Simulation summary

| Compound | Method | Unit-cell edge length a [Å] | measured |
|---|---|---|---|
| skutterudite IrAs3 | HSE06+D3 | 8.383 | a = 8.467 Å |